Calculated properties

At the PBEsol level, δ-hafnium nitride (+1% uniaxial strain along [001]) shows a DOS near E$_F$ (about ±0.2 eV) of 0.303 states/eV per atom, an average band velocity magnitude at E$_F$ of 10.88 10⁵ m/s, a directionally averaged bare plasma frequency of 9.284 eV, a Drude plasma frequency for light polarized in the basal plane of 9.323 eV, a c-axis unscreened plasma energy of 9.204 eV and a direction-averaged resistivity scaling figure of merit (ρ$_{0λ}$) of 6.482 10⁻¹⁶ Ω m². In the lab, HfN (Fm-3m) shows a plasma energy of 8.09 eV (film, 295 K, Drude-Lorentz fit to published optical spectra) and a plasma energy of 8.01 eV (film, 295 K, Drude-Lorentz fit to published optical spectra).
According to RPBE, TaRhCo2 [P4/mmm] has a DOS near E$_F$ (about ±0.2 eV) of 0.941 states/eV per atom and an average band velocity magnitude at E$_F$ of 2.839 10⁵ m/s.
According to PBEsol, L12 ScGa3 [Pm-3m] has a DOS near E$_F$ (about ±0.2 eV) of 0.411 states/eV per atom, a Hill shear modulus of 44.18 GPa, a Hill-averaged Young's modulus of 112.9 GPa, a C$_{11}$ of 148.2 GPa, a C$_{12}$ of 52.62 GPa and a C$_{44}$ of 41.92 GPa.
According to PBE+D3(BJ), tetragonal Sb$_2$GaP$_2$As [I-4m2] has a DOS near E$_F$ (about ±0.2 eV) of 0.243 states/eV per atom.
According to PBE, InAlP2 [R-3m] (on the lattice of InGaP2) has a DOS near E$_F$ (about ±0.2 eV) of 0.526 states/eV per atom and an average band velocity magnitude at E$_F$ of 5.534 10⁵ m/s.
At the r2SCAN level, γ-molybdenum monocarbide shows a DOS near E$_F$ (about ±0.2 eV) of 0.195 states/eV per atom, an average band velocity magnitude at E$_F$ of 5.830 10⁵ m/s, a directionally averaged bare plasma frequency of 4.160 eV, a Drude plasma frequency for light polarized in the basal plane of 4.335 eV, a c-axis unscreened plasma energy of 3.785 eV and a direction-averaged resistivity scaling figure of merit (ρ$_{0λ}$) of 17.32 10⁻¹⁶ Ω m².
At the PBE level, L10 AuCu [P4/mmm] shows a DOS near E$_F$ (about ±0.2 eV) of 0.314 states/eV per atom and an average band velocity magnitude at E$_F$ of 11.18 10⁵ m/s.
At the LDA level, hexagonal Ag$_5$Sr [P6/mmm] shows a DOS near E$_F$ (about ±0.2 eV) of 0.399 states/eV per atom.
According to r2SCAN, trigonal CuTi [P3m1] has a DOS near E$_F$ (about ±0.2 eV) of 0.842 states/eV per atom, an average band velocity magnitude at E$_F$ of 2.078 10⁵ m/s, a C$_{11}$ of 110.6 GPa, a C$_{12}$ of 108.0 GPa, a C$_{13}$ of 106.1 GPa and a C$_{33}$ of 214.2 GPa.
At the LDA level, Ru2IrNi [P-6m2] shows a DOS near E$_F$ (about ±0.2 eV) of 1.005 states/eV per atom and an average band velocity magnitude at E$_F$ of 4.140 10⁵ m/s.
At the LAK level, Zr3NbN4 [Pm-3m] shows a DOS near E$_F$ (about ±0.2 eV) of 0.406 states/eV per atom.
According to PBEsol, RuPtAgGa [F-43m] (on the lattice of RuPtAgAl) has a DOS near E$_F$ (about ±0.2 eV) of 0.927 states/eV per atom, an average band velocity magnitude at E$_F$ of 3.370 10⁵ m/s, a directionally averaged bare plasma frequency of 4.943 eV and a direction-averaged resistivity scaling figure of merit (ρ$_{0λ}$) of 7.927 10⁻¹⁶ Ω m².
At the r2SCAN level, tetragonal AlRu$_2$Ta$_3$ [P4/mmm] shows a DOS near E$_F$ (about ±0.2 eV) of 0.596 states/eV per atom, a directionally averaged bare plasma frequency of 3.888 eV, a Drude plasma frequency for light polarized in the basal plane of 4.554 eV, a c-axis unscreened plasma energy of 1.964 eV, a direction-averaged resistivity scaling figure of merit (ρ$_{0λ}$) of 14.50 10⁻¹⁶ Ω m² and a basal-plane ρλ of 10.64 10⁻¹⁶ Ω m².
According to PBEsol, tetragonal NbGe$_3$ [I4/mmm] has a DOS near E$_F$ (about ±0.2 eV) of 0.754 states/eV per atom, an average band velocity magnitude at E$_F$ of 4.857 10⁵ m/s, a directionally averaged bare plasma frequency of 6.337 eV, a Drude plasma frequency for light polarized in the basal plane of 6.196 eV, a c-axis unscreened plasma energy of 6.611 eV and a direction-averaged resistivity scaling figure of merit (ρ$_{0λ}$) of 7.290 10⁻¹⁶ Ω m².
At the PBEsol level, D022 VAl3 [I4/mmm] (+3% uniaxial strain along [110]) (remark: doubtful) shows a DOS near E$_F$ (about ±0.2 eV) of 0.214 states/eV per atom.
According to PBEsol, Mo3Ir [P-6m2] has a DOS near E$_F$ (about ±0.2 eV) of 0.940 states/eV per atom, an average band velocity magnitude at E$_F$ of 4.169 10⁵ m/s, a directionally averaged bare plasma frequency of 6.270 eV, a Drude plasma frequency for light polarized in the basal plane of 6.734 eV, a c-axis unscreened plasma energy of 5.222 eV and a direction-averaged resistivity scaling figure of merit (ρ$_{0λ}$) of 6.853 10⁻¹⁶ Ω m².